DFT results

- AlGa₅Se₆ (aluminum gallium selenide), 2D form: LAK (remark: doubtful: it includes the strain energy of another functional's geometry) formation energy -0.70 eV per atom
- Ta₄Si₃C [Pm-3m, no. 221]: MACE-MPA-0 (machine-learned potential) shear modulus (Hill average) 101.0 GPa, Young's modulus (Hill average) 257.3 GPa, highest zone-centre vibration of the computed cell 361.1 cm⁻¹, Poisson's ratio (Hill average) 0.274, longitudinal speed of sound in a polycrystal 5.315 km/s, transverse speed of sound in a polycrystal 2.967 km/s
- Nb₂WVO₈ (niobium tungsten vanadium oxide) [P2/m, no. 10]: DFT-LDA density of states within about 0.4 eV of the Fermi level 0.508 states/eV per atom, spin polarisation near the Fermi level 21.47 %, largest spin moment on one atom 0.989 μB
- GaTa₄Se₈ (gallium tantalum selenide) [F-43m, no. 216], (0 0 1) surface plane, 15.5 Å film: DFT (r2SCAN) computed band gap 0.00 eV [measured: bulk GaTa4Se8 (cubic lacunar spinel, F-43m): band gap = 0.12 eV (300 K, optical conductivity)]
- LuNbO4 [P2/c], (001) surface, 10.4 Å film: HSE06@PBE computed smallest direct gap 5.441 eV
- CdMg4SeTe4 [R-3m], Sb substituting for Mg (next to 6 Te), 25% Sb: r²SCAN+D3(BJ) density of states within about 0.4 eV of the Fermi level 0.184 states/eV per atom
- intermetallic AgAl₃ [C2/m, no. 12], point defect Cd_Ag, 1 in 9: DFT (r2SCAN) (remark: doubtful: it includes the strain energy of another functional's geometry) substitution energy 0.42 eV
- ReW3S6Se2 [P3m1]: LAK (remark: doubtful: it includes the strain energy of another functional's geometry) energy of mixing from W2S3Se and Re2S3Se in the P3m1 structure -7.965 meV/atom
- MnZnCl₄ (manganese zinc chloride) [C2/m, no. 12], 2D form, 1 layer: rVV10 largest spin moment on one atom 4.354 μB
- ordered Ga₀.₇₅Al₀.₂₅N [P-43m, no. 215], point defect V_Al[0], 32-atom cell, from the pure elements: WC (remark: doubtful: it includes the strain energy of another functional's geometry) formation energy 9.38 eV
- ordered W₀.₅Mo₀.₅O₃ [Pmn2₁, no. 31]: DFT (PBE) mean electron effective mass 0.82 electron masses
- hexagonal Laves phase TiFe₂, point defect Mn_Ti, 25% Mn: DFT (PBEsol) density of states within about 0.4 eV of the Fermi level 1.214 states/eV per atom, spin polarisation near the Fermi level -5.56 %, net spin moment of the cell 11.36 μB, largest spin moment on one atom 2.975 μB